{"compound": "AlInZn2O5", "space_group": "#194", "method": "HSE06@PBE", "calculated band gap E_g [eV]": 3.50}
{"compound": "ordered CuSe0.5Te0.5", "space_group": "#187", "system": "ε_[0001] = +0.8%, uniaxial", "method": "PBEsol", "avg. transverse strain ε_T [%]": -0.290}
{"compound": "MnCl3", "system": "sheet", "method": "LDA", "electron affinity (EA) [eV]": 5.94}
{"compound": "CrBr2", "space_group": "#12", "method": "r2SCAN+rVV10", "remark": "not the ground state; without LO-TO splitting", "highest optical phonon frequency at Γ [cm⁻¹]": 272}
{"compound": "Ni8Co8Ti6Si7", "space_group": "#225", "method": "PBE", "lattice parameter a [angstrom]": 11.13}
{"compound": "Co3Ge2S2", "space_group": "R-3m", "system": "-2.4% uniaxial strain along [0001]", "method": "PBEsol", "lattice parameter a [angstrom]": 5.136, "c lattice constant [angstrom]": 12.00, "mass density [g/cm^3]": 7.015, "average nearest-neighbor distance [angstrom]": 2.218, "minimum first-shell coordination distance d_min of Co [angstrom]": 2.106, "longest Co–neighbour distance in the first coordination sphere [angstrom]": 2.106}
{"compound": "wurtzite CdSe", "space_group": "P63mc", "system": "-1.6% biaxial strain in the (11-20) plane", "method": "HSE06@PBE", "calculated minimum vertical band gap [eV]": 1.441, "experimental value": "unstrained CdSe (P63mc): band gap = 1.7 eV (bulk)"}
{"compound": "InSc3Y4N8", "space_group": "#10", "method": "PET-MAD-S 1.6 (machine-learned potential)", "lowest Γ-point phonon frequency excluding acoustic modes (imaginary reported as negative) [cm⁻¹]": 88.64}
{"compound": "AuAg2Sn", "space_group": "Amm2", "method": "PW91", "formation energy [eV per atom]": -0.04}
{"compound": "ZnMg3S2Se2", "space_group": "#139", "system": "ε_[100] = +1.5%, uniaxial", "method": "PBE", "calculated minimum vertical band gap [eV]": 1.153}
{"compound": "CsCl-type RuTi", "method": "SevenNet-l3i5 (machine-learned potential)", "remark": "without LO-TO splitting", "highest optical phonon frequency at Γ [cm⁻¹]": 153}
{"compound": "SnZnS2", "space_group": "#99", "method": "LDA", "remark": "doubtful", "DOS near E_F (about ±0.2 eV) [states/eV per atom]": 0.220}
{"compound": "AgLuSe2", "space_group": "#19", "system": "ε_[100] = -1.2%, uniaxial", "method": "HSE06@PBE", "calculated band gap E_g [eV]": 2.19}
{"compound": "α-SnO", "system": "+1.2% (001) biaxial strain", "method": "PBE+D3(BJ)", "calculated minimum vertical band gap [eV]": 1.874, "experimental value": "unstrained SnO (P4/nmm): smallest direct gap = 2.27 eV"}
{"compound": "TiO2", "space_group": "#62", "system": "+2.25% shear, axes [100] and [010]", "method": "HSE03", "calculated band gap E_g [eV]": 4.53, "experimental value": "unstrained TiO2 (phase not stated): band gap = 3.0 eV (bulk)"}
{"compound": "Mo5TaN6", "space_group": "#12", "system": "+2% (001) biaxial strain", "method": "LDA", "DOS near E_F (about ±0.4 eV) [states/eV per atom]": 0.418, "ΔE vs. the undeformed cell [meV per atom]": 16.68, "average in-plane stress (tensile positive) [GPa]": 13.74}
{"compound": "ScIn3Cu4O8", "space_group": "#10", "method": "revPBE", "remark": "doubtful: it includes the strain energy of another functional's geometry", "formation energy [eV per atom]": -1.28}
{"compound": "CaF2", "space_group": "Fm-3m", "system": "-0.5% biaxial strain in the (111) plane", "method": "PBE", "average volume per atom [Å^3/atom]": 14.1, "experimental value": "unstrained CaF2 (Fm-3m): volume = 13.59 Å³/atom (298 K, diffraction)"}
{"compound": "Co2K3Cl7", "space_group": "#139", "method": "PBE", "formation energy [eV per atom]": -1.24}
{"compound": "Ta3Nb3Si4", "space_group": "Amm2", "system": "-1.6% biaxial strain in the (001) plane", "method": "PBEsol", "DOS near E_F (about ±0.2 eV) [states/eV per atom]": 0.631}
{"compound": "TiSnMg2O6", "space_group": "#99", "method": "SevenNet-l3i5 (machine-learned potential)", "remark": "without LO-TO splitting", "highest optical phonon frequency at Γ [cm⁻¹]": 829}
{"compound": "NbTaO5", "space_group": "#8", "method": "HSE06@PBE", "calculated minimum vertical band gap [eV]": 4.802}
{"compound": "B1-MoN", "space_group": "#225", "method": "PET-OMAD-S (machine-learned potential)", "formation energy [eV per atom]": -0.23, "experimental value": "MoN (phase not stated): formation enthalpy = -70 kJ/mol"}
{"compound": "Cr2S3", "space_group": "#148", "method": "HSE06", "calculated minimum vertical band gap [eV]": 1.271, "maximum local spin moment [μB]": 2.608, "experimental value": "band gap = 0.98 eV (powder, UV-Vis absorption), ordered moment = 1.36 μB (β, for Cr, 4.2 K, Cr II site)"}